First-principles data

Mn3ZnF8 (space group P2/m) was studied in LDA+U, where its total magnetic moment per atom equals 1.25 μ_B/atom.

Within DFT (LDA), the (100) surface of HfCoNiSi2 (space group I-4m2) (5.5 Å film) is found to have a total magnetic moment per atom of 0.01 μ_B/atom.

A (010) slab of MnCoP2 (about 10 Å thick (on the ordered crystal's own axes), with As for the outermost P) was studied in DFT-PBEsol, where its total magnetic moment per atom equals 0.27 μ_B/atom.

Within DFT-r2SCAN, YCo3Ni2 (space group Cmmm) is found to have a total magnetic moment per atom of 0.90 μ_B/atom.

Within DFT-HSE06, α-manganese telluride (remark: not the ground state) is found to have a total magnetic moment per atom of 2.46 μ_B/atom.

the (110) NiCoFe2 surface (space group P4/mmm) (8.1 Å film) was studied in DFT-PBE, where its total magnetic moment per atom equals 2.05 μ_B/atom.

The (11-20) surface of FeSb (space group P63/mmc) (4.0 Å film) was studied in DFT-PBEsol, where its total magnetic moment per atom equals 0.99 μ_B/atom.

A 2D sheet of NiO8ICl (space group R3) (2 layers) was studied in DFT (LDA), where its total magnetic moment per atom equals 0.18 μ_B/atom.

The (11-20) surface of CoCu (space group P-6m2) (7.4 Å film) was studied in WC, where its total magnetic moment per atom equals 0.81 μ_B/atom.

A (11-20) film of CrNiTe2 (about 8 Å thick) was studied in DFT-PBEsol, where its total magnetic moment per atom equals 0.69 μ_B/atom.

Zr4V3TaC4N4 (space group P3m1) was studied in DFT-PBEsol, where its total magnetic moment per atom equals 0.08 μ_B/atom.

the (10-11) Au2Ni3 surface (space group R-3m) (4.7 Å film) was studied in DFT-PBEsol, where its total magnetic moment per atom equals 0.37 μ_B/atom.

Within DFT (LDA), the (110) NiFe2NO surface (space group I4mm) (4.0 Å film) is found to have a total magnetic moment per atom of 1.14 μ_B/atom.

Ni2Co2V4Si3Ge (space group Fmm2) was studied in DFT-PBE, where its total magnetic moment per atom equals 0.14 μ_B/atom.

Within DFT (LDA), the (110) RhMn surface (space group Pm-3m) (16.7 Å film) is found to have a total magnetic moment per atom of 1.93 μ_B/atom.

MgCoO2 (space group Pmn21) was studied in DFT-PBE (remark: not the ground state), where its total magnetic moment per atom equals 0.75 μ_B/atom.

Within DFT-PBE, the (100) NiCoBaAs2 surface (space group I-4m2) (6.1 Å film) is found to have a total magnetic moment per atom of 0.00 μ_B/atom.

Within LDA (VWN), TiCo6Si3Ge3 (space group P3m1) is found to have a total magnetic moment per atom of 0.00 μ_B/atom.

Within rVV10, a 2D sheet of Al2CrMnO4Cl4 (space group Fmm2) (2 layers) is found to have a total magnetic moment per atom of 0.58 μ_B/atom.

Within vdW-DF-C09, the (11-20) CrAuO2 surface (space group R-3m) (6.1 Å film) is found to have a total magnetic moment per atom of 0.75 μ_B/atom.

Within DFT-PBE, L12 FeNi3 (space group Pm-3m) is found to have a total magnetic moment per atom of 1.16 μ_B/atom. Measurements on it find a saturation moment per atom of 1.183 μB (magnetic induction).

A (001) slab of cobalt(II) oxide (about 12 Å thick, with Mn for the outermost Co) was studied in DFT-PBEsol, where its total magnetic moment per atom equals 1.73 μ_B/atom.

Within DFT-r2SCAN, CrMgK2F6 (space group I4/mmm) is found to have a total magnetic moment per atom of 0.40 μ_B/atom.

NiFe3B2 (space group Fmm2) was studied in DFT-PBEsol, where its total magnetic moment per atom equals 0.97 μ_B/atom.

Within DFT-PBEsol, the (001) Cr2VO6 surface (space group P4_2/mnm) (17.1 Å film) is found to have a total magnetic moment per atom of 0.56 μ_B/atom.

the (111) Cu3Au-type Ni3Mn surface (8.2 Å film) was studied in DFT-PBE, where its total magnetic moment per atom equals 1.35 μ_B/atom.

nickel was studied in DFT-PBE, where its total magnetic moment per atom equals 0.61 μ_B/atom. Experiment gives it a saturation moment per atom of 0.6 μB (bulk value).

Within DFT-PBE, CoRh (space group P-6m2) is found to have a total magnetic moment per atom of 1.22 μ_B/atom.

the (101) Co2SrAs2 surface (space group I4/mmm) (7.5 Å film) was studied in vdW-DF-cx, where its total magnetic moment per atom equals 0.00 μ_B/atom.

Within PBE+D3(BJ), YMoSe3 (space group P3m1) is found to have a total magnetic moment per atom of 0.25 μ_B/atom.

Within HSEsol, ilmenite (FeTiO3) is found to have a total magnetic moment per atom of 0.80 μ_B/atom.

Fe2Mn (space group Cmmm) was studied in DFT-PBE, where its total magnetic moment per atom equals 1.73 μ_B/atom.